Simulation summary

Compound  Symmetry  Case  Functional  Remark  Result  observed
wurtzite AlN co-doped with Mg (33.3% of cation sites) and Ta (16.7% of cation sites)  -  stress-free, Al24Mg16Ta8N48 SQS supercell, one configuration  HSE06  not checked against measurements  a 3.280 Å; lattice constant c 4.999 Å  -
rutile-phase TiO2 containing 1 Mg in place of Ti and 1 vacant O site per 8 formula units  -  lowest-energy configuration sampled, (110) thin film at +2% biaxial epitaxial strain, space group P1, axes referred to ideal rutile with a ≤ b  PBEsol  not checked against measurements; for one orientation of the dopants  lattice constant a 4.622 Å; lattice parameter b 4.632 Å; lattice parameter c 3.033 Å; volume per f.u. 32.47 Å³; greatest deviation of any interaxial angle from 90° 0.2 deg  -
Ca+V co-substituted AlN in the zinc blende structure (cation site fractions: Ca 8.33%, V 4.17%)  -  stress-free, Al42Ca4V2N48 SQS supercell, one configuration  r2SCAN+rVV10  not checked against measurements  a 4.440 Å  -
Pca2₁ HfO2 with 6.25% Sc on cation sites, compensated by vacancies on 1.56% of O sites  -  (111) film, equibiaxial strain -2%, one SQS realization, cell contents Hf30Sc2O63  LDA  not checked against measurements  a 5.127 Å; lattice constant b 4.937 Å; lattice constant c 4.986 Å  -
wurtzite AlN with 6.25% Be on the cation sublattice compensated by V_N on 2.08% of N sites  -  stress-free, Al45Be3N47 SQS supercell, one configuration  HSE06  not checked against measurements  a 3.101 Å; lattice constant c 4.946 Å  -
Hf0.5Zr0.5O2:Sn (Pca2₁, Sn on 12.5% of cation sites)  -  stress-free, Hf14Zr14Sn4O64 SQS supercell, one configuration  r²SCAN  not checked against measurements  a 5.292 Å; lattice constant b 5.042 Å; lattice constant c 5.086 Å  -
Pca21-phase ZrO2 doped with 12.5% Al and 6.25% Ge (cation-site basis) and containing 3.12% compensating O vacancies (O-site basis)  -  stress-free, Zr26Al4Ge2O62 SQS supercell, one configuration  r2SCAN+rVV10  not checked against measurements; the polar phase is strongly distorted  a 5.276 Å; lattice constant b 5.014 Å; lattice constant c 5.049 Å  -
Pca2₁ Hf0.5Zr0.5O2 with 9.38% Cd on cation sites, compensated by vacancies on 4.69% of O sites  -  stress-free, Zr15Hf14Cd3O61 SQS supercell, one configuration  r²SCAN  not checked against measurements; the polar phase is strongly distorted; a more distorted form of the stress-free polar phase is lower  a 5.241 Å; lattice constant b 5.096 Å; lattice constant c 5.118 Å  -
cubic HgTl  #221  -  RPBE  -  lattice constant a 4.021 Å  a = 3.715 Å (diffraction)
Nb,N-codoped polar orthorhombic HfO2 (Pca2₁) with Nb on 3.12% of cation sites and N on 1.56% of anion sites  -  stress-free, Hf31NbO63N SQS supercell, one configuration  HSE06  not checked against measurements  a 5.246 Å; lattice constant b 5.029 Å; lattice constant c 5.060 Å  -
rutile TiO2 with 2 Sc for Ti and 1 O vacancy in 8 formula units  -  lowest arrangement found, (110) film clamped to the lattice of SnO2, space group Cm, the ideal rutile cell's axes a ≤ b  LDA  not checked against measurements; for one orientation of the dopants  lattice constant a 4.560 Å; lattice parameter b 4.619 Å; lattice parameter c 3.194 Å; volume per f.u. 33.63 Å³  -
Gd-doped wurtzite AlN with Gd on 8.33% of cation sites  -  (0001) film, equibiaxial strain 0%, one SQS realization, cell contents Al44Gd4N48  r2SCAN+rVV10  not checked against measurements  a 3.169 Å; lattice constant c 5.035 Å  -
8-formula-unit anatase TiO2 cell containing 1 substitutional La_Ti and 1 interstitial Li_i  -  most stable arrangement identified, P1 cell fully relaxed at 0 GPa, ideal anatase axis convention with a ≤ b  PBEsol  not checked against measurements  lattice constant a 3.799 Å; lattice parameter b 3.891 Å; lattice parameter c 10.210 Å; volume per f.u. 37.72 Å³; greatest deviation of any interaxial angle from 90° 0.4 deg  -
AlN with dual cation substitution by Mg (4.17%) and Sn (4.17%) in the layered-hexagonal (h-BN-type) phase, layers held planar  -  stress-free, Al44Mg2Sn2N48 SQS supercell, one configuration  r²SCAN  not checked against measurements  a 3.318 Å; lattice constant c 4.193 Å  -
wurtzite AlN co-doped with Ca (16.7% of cation sites) and Ge (16.7% of cation sites)  -  stress-free, Al32Ca8Ge8N48 SQS supercell, one configuration  PBEsol  not checked against measurements  a 3.220 Å; lattice constant c 5.142 Å  -
Y-doped wurtzite Al0.75Sc0.25N with Y on 16.7% of cation sites  -  (0001) film, equibiaxial strain -2%, one SQS realization, cell contents Al28Sc12Y8N48  r²SCAN  not checked against measurements  a 3.287 Å; lattice constant c 5.204 Å  -
wurtzite AlN alloyed with Sc at 41.7% of cation sites, where Sc-containing and Sc-free basal cation planes alternate  -  relaxed lattice, Al28Sc20N48 simulation cell  r2SCAN+rVV10  -  a 3.286 Å; lattice constant c 5.107 Å  -
wurtzite Al0.67Sc0.33N with Zn on 8.33% of the cation sites and Ti on 8.33% of the cation sites  -  stress-free, one quasi-random Al24Sc16Ti4Zn4N48 cell  r²SCAN  not checked against measurements  a 3.305 Å; lattice constant c 4.995 Å  -
Y-substituted AlN in the layered hexagonal phase, kept flat, with Y at 16.7% cation-site occupancy  -  stress-free, Al40Y8N48 SQS supercell, one configuration  PBEsol  not checked against measurements  a 3.408 Å; lattice constant c 4.357 Å  -
rock salt AlN with Er on 33.3% of the cation sites  -  stress-free, one quasi-random Al32Er16N48 cell  r²SCAN  not checked against measurements  a 4.443 Å  -
periodic (110) heterostructure of rutile-structured TiO2 and HfO2  -  P-1 phase, 2/1 cation-layer periodicity, no external stress, ideal rutile frame with a ≤ b  PBEsol  not checked against measurements; the rutile cell can't hold a distortion that may lower it  lattice constant a 4.699 Å; lattice parameter b 4.709 Å; lattice parameter c 3.055 Å; volume per f.u. 33.78 Å³; greatest deviation of any interaxial angle from 90° 1.6 deg  -
Lu-substituted AlN in the zinc blende structure, with a Lu cation site fraction of 50%  -  stress-free, Al24Lu24N48 SQS supercell, one configuration  r²SCAN  not checked against measurements  a 4.735 Å  -
Pca2₁ Hf0.5Zr0.5O2 with 3.12% Be on cation sites, compensated by vacancies on 1.56% of O sites  -  (111) film, equibiaxial strain 0%, one SQS realization, cell contents Zr16Hf15BeO63  r2SCAN+rVV10  not checked against measurements  a 5.246 Å; lattice constant b 5.045 Å; lattice constant c 5.076 Å  -
Pca2₁ ZrO2 with 6.25% La on cation sites, compensated by vacancies on 1.56% of O sites  -  (001) film, equibiaxial strain -3%, one SQS realization, cell contents Zr30La2O63  PBEsol  not checked against measurements  a 5.126 Å; lattice constant b 4.924 Å; lattice constant c 5.233 Å  -